{"compound": "Mg2Lu", "space_group": "P63/mmc", "method": "MACE-MPA-0 (machine-learned potential)", "bulk modulus [GPa]": 44}
{"compound": "NaHgP (sodium mercury phosphide)", "space_group": "P63mc", "method": "BLYP", "bulk modulus [GPa]": 26}
{"compound": "Ca2BiNbO6 (calcium bismuth niobium oxide)", "space_group": "Amm2", "method": "GGA-PBE", "bulk modulus [GPa]": 46}
{"compound": "GeC3", "space_group": "P-4m2", "method": "PET-OMAD-S (machine-learned potential)", "bulk modulus [GPa]": 263}
{"compound": "Ag2Te", "space_group": "Cmce", "method": "PET-OMAD-S (machine-learned potential)", "bulk modulus [GPa]": 63, "experiment": "Ag2Te (monoclinic beta-Ag2Te, P21/c): bulk modulus = 66.48 GPa (powder, 300 K, high-pressure XRD)"}
{"compound": "CuCs2SbF6", "space_group": "P4/mmm", "method": "SevenNet-0 (machine-learned potential)", "bulk modulus [GPa]": 30}
{"compound": "VHfCSi", "space_group": "R3m", "method": "MACE-MPA-0 (machine-learned potential)", "bulk modulus [GPa]": 134}
{"compound": "NbWS4 (niobium tungsten sulfide)", "space_group": "P-6m2", "method": "rVV10", "bulk modulus [GPa]": 57}
{"compound": "TaLi2SbO6", "space_group": "R3", "method": "MACE-MPA-0 (machine-learned potential)", "bulk modulus [GPa]": 123}
{"compound": "CuAu-type In0.5Ga0.5As", "method": "PET-MAD-S 1.6 (machine-learned potential)", "bulk modulus [GPa]": 58}
{"compound": "TiPtSi (titanium platinum silicide)", "space_group": "Pnma", "method": "PET-MAD-S 1.6 (machine-learned potential)", "bulk modulus [GPa]": 182}
{"compound": "Co-Pd-Ni compound CoPd2Ni", "space_group": "Pmm2", "method": "MACE-MPA-0 (machine-learned potential)", "bulk modulus [GPa]": 182}
{"compound": "ordered Sn0.25Ge0.75Te", "space_group": "C2/m", "method": "MACE-MPA-0 (machine-learned potential)", "bulk modulus [GPa]": 45, "experiment": "Sn0.25Ge0.75Te (alloy, R3m): bulk modulus = 34 GPa (resonant ultrasound spectroscopy at room temperature)"}
{"compound": "Hg2ZnTe3 (mercury zinc telluride)", "space_group": "Imm2", "method": "DFT-LDA", "bulk modulus [GPa]": 50}
{"compound": "BaCaZr2O6 (barium calcium zirconium oxide)", "space_group": "P4/mmm", "system": "on the lattice of BaSrZr2O6", "method": "r²SCAN", "bulk modulus [GPa]": 156}
{"compound": "ZnHg2S2Se", "space_group": "P3m1", "method": "GGA-PBE", "bulk modulus [GPa]": 51}
{"compound": "TiSiC2", "space_group": "P3m1", "method": "GGA-PBEsol", "bulk modulus [GPa]": 192}
{"compound": "Sc2InN3 (scandium indium nitride)", "space_group": "P-3m1", "method": "optB86b-vdW", "bulk modulus [GPa]": 196}
{"compound": "HfTaSi2 (hafnium tantalum silicide)", "space_group": "P4/mmm", "method": "PET-OMat-S (machine-learned potential)", "bulk modulus [GPa]": 136}
{"compound": "ordered W0.375Mo0.625N", "space_group": "Pmm2", "system": "Pmm2 order with 56% unlike pairs", "method": "PET-OMat-S (machine-learned potential)", "bulk modulus [GPa]": 367}
{"compound": "MgCu2N2 (magnesium copper nitride)", "space_group": "P-3m1", "method": "PET-OMAD-S (machine-learned potential)", "bulk modulus [GPa]": 151}
{"compound": "Fe3HgC (iron mercury carbide)", "space_group": "Pm-3m", "method": "PET-OMat-S (machine-learned potential)", "bulk modulus [GPa]": 171}
{"compound": "GaAl2As3", "space_group": "P3m1", "method": "GFN1-xTB (tight binding)", "bulk modulus [GPa]": 63}
{"compound": "BaSrNb2O6 (barium strontium niobium oxide)", "space_group": "P4/mmm", "method": "SevenNet-l3i5 (machine-learned potential)", "bulk modulus [GPa]": 168}